Computed values

Mo6RaO12 [C2/m, no. 12] / HSE06 (remark: the magnetic order is undecided) / largest local moment: 0.59 Bohr magnetons / magnetization: 0.00 T
hexagonal Mn3Ge / r2SCAN / largest local moment: 3.67 Bohr magnetons / magnetization: 0.56 T / Fermi-level spin polarization magnitude: 27 % / FM stabilisation energy against the most favourable competing order: -88 meV per magnetic atom [measured: ordered moment = 2 μB (hexagonal, for Mn, neutron diffraction); Mn3Ge (D0_22, I4/mmm): saturation magnetisation = 0.09 T (298 K)]
Mo2VB4 [Immm, no. 71] / r2SCAN (remark: the magnetic order is undecided) / largest local moment: 0.25 Bohr magnetons / magnetization: 0.00 T / Fermi-level spin polarization magnitude: 0.00 % / FM stabilisation energy against the most favourable competing order: -1 meV per magnetic atom
MnSrSiO5 [P-1, no. 2] / r2SCAN / largest local moment: 2.36 Bohr magnetons / magnetization: 0.00 T / FM stabilisation energy against the most favourable competing order: -36 meV per magnetic atom
NiPrO3 perovskite [Pnma, no. 62] / r²SCAN+U (remark: 4f moments left out) / largest local moment: 1.41 Bohr magnetons / magnetization: 0.21 T / Fermi-level spin polarization magnitude: 100 % / FM stabilisation energy against the most favourable competing order: 39 meV per magnetic atom
Ta2Co3Al [P63/mmc] / r2SCAN / largest local moment: 1.21 Bohr magnetons / magnetization: 0.24 T / Fermi-level spin polarization magnitude: 12 % / FM stabilisation energy against the most favourable competing order: -29 meV per magnetic atom
Al3FeAc4O12 [Im-3m, no. 229] / r2SCAN / largest local moment: 3.91 Bohr magnetons / magnetization: 0.00 T / FM stabilisation energy against the most favourable competing order: -1 meV per magnetic atom
Co2Ir3 [P63/mmc] / r2SCAN / largest local moment: 2.08 Bohr magnetons / magnetization: 0.00 T / Fermi-level spin polarization magnitude: 0.00 % / FM stabilisation energy against the most favourable competing order: -35 meV per magnetic atom
Ta6CsSi6N15F [P-6, no. 174] / r2SCAN / largest local moment: 0.10 Bohr magnetons / magnetization: 0.06 T / Fermi-level spin polarization magnitude: 68 %
HfMnLi2O4 [I-4m2, no. 119] / r²SCAN+U / largest local moment: 4.14 Bohr magnetons / magnetization: 0.00 T / FM stabilisation energy against the most favourable competing order: -47 meV per magnetic atom
MoO(AsO4) [Pnma] / r²SCAN+U / largest local moment: 0.43 Bohr magnetons / magnetization: 0.00 T / FM stabilisation energy against the most favourable competing order: -6 meV per magnetic atom
Ba2O [Ibam, no. 72] / r2SCAN (remark: the magnetic order is undecided) / largest local moment: 0.01 Bohr magnetons / magnetization: 0.02 T / Fermi-level spin polarization magnitude: 19 %
Ru4Li5O12 [P2/m, no. 10] / r2SCAN / largest local moment: 1.47 Bohr magnetons / magnetization: 0.00 T / FM stabilisation energy against the most favourable competing order: -54 meV per magnetic atom
Fe2Ba2O5 [P4/mmm, no. 123] / HSE06 / largest local moment: 3.77 Bohr magnetons / magnetization: 0.00 T / FM stabilisation energy against the most favourable competing order: -270 meV per magnetic atom [measured: BaFeO2.5 (monoclinic vacancy-ordered perovskite, P21/c): ordered moment = 4.2 μB (for Fe, 300 K, neutron powder diffraction)]
pseudobrookite-type Ti2FeO5 / r²SCAN+U / largest local moment: 3.40 Bohr magnetons / magnetization: 0.00 T / FM stabilisation energy against the most favourable competing order: -13 meV per magnetic atom
Bi3SnIn10Ni12 [R3m, no. 160] / r2SCAN (remark: the magnetic order is undecided) / largest local moment: 0.09 Bohr magnetons / magnetization: 0.00 T / Fermi-level spin polarization magnitude: 6 % / FM stabilisation energy against the most favourable competing order: 0.0 meV per magnetic atom